DFT results

As measured, Sc2Se3 (Fddd) has a band gap of 2.13 eV. r²SCAN+D3(BJ)-ATM predicts that Sc2Se3 (Pnma) has a calculated smallest direct gap of 0.327 eV.
DFT-PBEsol gives Li9NSe3 (Pm-3m) (in the Li9NS3 lattice) a calculated smallest direct gap of 2.113 eV.
B3LYP predicts that ordered Mg0.5Hg0.5Se (C2/m) has a calculated smallest direct gap of 2.473 eV.
DFT-HSE06 predicts that ordered Sn0.1Si0.9 (I-4) (in the GeSi9 lattice) has a calculated smallest direct gap of 1.751 eV.
r²SCAN0 predicts that γ-CsPbI3 (ε_[100] = -0.8%, uniaxial) has a calculated smallest direct gap of 4.164 eV.
r²SCANh gives Ga3Al2As3P2 (Cm) (+1.5% shear strain between [001] and [010]) a calculated smallest direct gap of 2.256 eV.
DFT-r2SCAN predicts that InAl2As3 (I-4m2) has a calculated smallest direct gap of 1.577 eV.
In the lab, unstrained CuSbS2 (orthorhombic chalcostibite, Pnma) shows a smallest direct gap of 1.41 eV (powder, UV-VIS-NIR diffuse reflectance). DFT-HSE06 gives chalcostibite CuSbS2 (-1.5% (001) biaxial strain, out-of-plane dimension fixed) a calculated smallest direct gap of 1.777 eV.